With PBE, we obtain for the Al₂GaSbAs₂ (112̄0) surface (P3m1) (6.3 Å thick film) an E_vac − E_CBM of 4.86 eV.
Calculations on the (100) surface of CdZn2S3 (I-4m2) (7.9 Å film) with PBE yield an E_vac − E_CBM of 4.01 eV.
Calculations on the (11-20) surface of InAlAsSb (R3m) (4.3 Å film) with PBE yield an E_vac − E_CBM of 3.65 eV.
In the lab, InP (zincblende, F-43m) shows an electron affinity of 4.38 eV. Calculations on the (10-10) surface of wurtzite InP (P63mc) (14.2 Å film) with r2SCAN yield an E_vac − E_CBM of 4.07 eV.
Calculations on the ordered HgS₀.₅Te₀.₅ (112̄0) surface (R3m) (6.6 Å thick film) with PBEsol yield an E_vac − E_CBM of 4.47 eV.
When the (110) surface of GaP (F-43m) is measured, the electron affinity is 3.45 eV (single crystal, (110) face, cleaved surface, approximate preliminary value, photoemission). With PBE+D3(BJ), we obtain for the gallium(III) phosphide (110) surface (5.8 Å thick film) an E_vac − E_CBM of 5.02 eV.
With revTPSS, we obtain for a two-dimensional structure of hafnium diselenide an E_vac − E_CBM of 5.00 eV.
With PBEsol, we obtain for the Pb₃S₂Se (010) surface (Immm) (6.0 Å thick film) an E_vac − E_CBM of 3.05 eV.
With r2SCAN+D4, we obtain for a two-dimensional structure of ordered Sb₂S₁.₅Se₀.₅Te (Pm) (1 monolayer) (remark: doubtful) an E_vac − E_CBM of 4.38 eV.
With PBE+D4, we obtain for a two-dimensional structure of ordered InTe₀.₅Se₀.₅ (remark: doubtful) an E_vac − E_CBM of 4.27 eV.
With PBEsol, we obtain for the Al₂YN₃ (110) surface (Cmc2₁) (15.0 Å thick film) an E_vac − E_CBM of 1.63 eV.
With PBE, we obtain for the Ge₅Si (112̄0) surface (P3m1) (H-passivated thin film, t = 8.1 Å) an E_vac − E_CBM of 3.49 eV.